Calculated properties

TiMoSi4 (Amm2, No. 38), +1.2% (100) biaxial strain by GGA-PBEsol → lattice constant a 3.524 Å, lattice constant b 3.501 Å, lattice constant c 13.65 Å, density 5.054 g/cm³, mean distance to the nearest neighbour 2.488 Å, shortest distance from Mo to its first shell of neighbours 2.589 Å
In2O3 (Pbcn) by GGA-PBEsol → volume 12.4 Å³ per atom [measured: In2O3 (R-3c): volume 12.61 Å³/atom (diffraction)]
monoclinic Fe3Se4 (C2/m, No. 12), ferromagnetically ordered by r²SCAN (remark: doubtful: it includes the strain energy of another functional's geometry) → energy of formation -0.21 eV per atom [measured: Fe3Se4 (C2/m): formation enthalpy -212.2 kJ/mol]
ordered Sn0.5Ge0.25Si0.25O2 (Pm, No. 6) by SevenNet-l3i5 (machine-learned potential) → energy relative to the P2/m order 3.354 meV/atom
ordered K0.5Na0.5I (R-3m, No. 166), -1.5% (0001) biaxial strain by r2SCAN0 → calculated band gap 5.93 eV
ordered Zr0.25Ti0.75NCl (Cmm2, No. 35) by r²SCAN → hole mass (harmonic mean over directions) 0.428 m_e
V2CoAu (P4/mmm, No. 123) by GGA-PBEsol → volume 13.4 Å³ per atom
TaSi5C6 (P3m1, No. 156), -1.6% (11-20) biaxial strain by GFN1-xTB (tight binding) → volume 11.5 Å³ per atom
ordered Si0.5Sn0.5 (Fm-3m, No. 225) by GGA-PBEsol → density of states within about 0.2 eV of the Fermi level 0.518 states/eV per atom, mean Fermi velocity 12.90 10⁵ m/s, shear modulus (Hill average) 23.36 GPa, Young's modulus (Hill average) 63.49 GPa, energy relative to the Pmm2 structure 118.4 meV/atom, Poisson's ratio (Hill average) 0.359
Sr2ScMnO5F (Pmmm, No. 47) by GGA-PBEsol (remark: not the ground state) → bulk modulus 147 GPa
ZnS (F-43m, No. 216), constrained to the ZnSe lattice by PBE+D3(BJ) → calculated band gap 1.53 eV [measured: unstrained ZnS (zincblende, F-43m): band gap 3.66 eV (300 K, direct)]
Ta2S5 (Cmmm, No. 65) by RPBE → density of states within about 0.2 eV of the Fermi level 0.503 states/eV per atom
Hg5Se2Te3 (R3m) by GGA-PBE → volume 34.5 Å³ per atom
WMoO6 (Amm2), -2% biaxial strain in the (001) plane by r²SCAN → energy relative to the unstrained cell 10.10 meV/atom, mean in-plane stress, positive in tension -5.751 GPa
PtPdSi (P-62m, No. 189) by GGA-PBE → energy of formation -0.71 eV per atom
NbNi2Ga (P4/mmm) by PW91 → density of states within about 0.2 eV of the Fermi level 0.680 states/eV per atom, mean Fermi velocity 4.491 10⁵ m/s